{"formula": "TaNbPt2Pd8", "sg": "C2/m", "xc": "PET-OMat-S (machine-learned potential)", "atomic volume [A^3/atom]": 16}
{"formula": "GaAlP2", "sg": "P-4m2", "case": "+3% uniaxial strain along [100]", "xc": "PET-OMat-S (machine-learned potential)", "atomic volume [A^3/atom]": 21}
{"formula": "LaY2Fe3Si6", "sg": "C2/m", "xc": "DFT (r2SCAN)", "atomic volume [A^3/atom]": 17}
{"formula": "rhombohedral Ti3TaC2", "sg": "No. 166", "xc": "DFT (PBEsol)", "atomic volume [A^3/atom]": 13}
{"formula": "orthorhombic V2Pd", "sg": "No. 69", "xc": "DFT (PBEsol)", "atomic volume [A^3/atom]": 13}
{"formula": "tetragonal BaSnN2", "sg": "No. 122", "xc": "hybrid DFT (HSE06)", "atomic volume [A^3/atom]": 18}
{"formula": "monoclinic BaMgB2O5", "sg": "No. 5", "case": "+1% biaxial strain in the (100) plane", "xc": "HSE12s", "atomic volume [A^3/atom]": 13}
{"formula": "tetragonal Sc3AlN4", "sg": "No. 139", "case": "at 5 GPa", "xc": "DFT (r2SCAN)", "atomic volume [A^3/atom]": 11}
{"formula": "trigonal AuPbAs", "sg": "No. 156", "xc": "SevenNet-l3i5 (machine-learned potential)", "atomic volume [A^3/atom]": 25}
{"formula": "Cu3Al5", "sg": "Amm2", "xc": "MACE-MPA-0 (machine-learned potential)", "atomic volume [A^3/atom]": 14}
{"formula": "La3Ni2Au2", "sg": "C2/m", "xc": "PET-OMat-S (machine-learned potential)", "atomic volume [A^3/atom]": 24}
{"formula": "tetragonal Cu3AsS4", "sg": "No. 121", "case": "+1% uniaxial strain along [100]", "xc": "DFT (PBEsol)", "atomic volume [A^3/atom]": 18, "experiment": "unstrained Cu3AsS4 (Pmn21): volume 18.27 Å³/atom (diffraction)"}
{"formula": "monoclinic BaHBrCl", "sg": "No. 6", "case": "at 2 GPa", "xc": "r2SCAN+SOC", "atomic volume [A^3/atom]": 26}
{"formula": "rhombohedral LaAgGa2", "sg": "No. 166", "xc": "HSE12s", "atomic volume [A^3/atom]": 23}
{"formula": "hexagonal ScMoSnN", "sg": "No. 187", "xc": "rSCAN", "atomic volume [A^3/atom]": 16}
{"formula": "monoclinic InAsS", "sg": "No. 11", "case": "+2.4% uniaxial strain along [100]", "xc": "DFT (PBEsol)", "atomic volume [A^3/atom]": 22}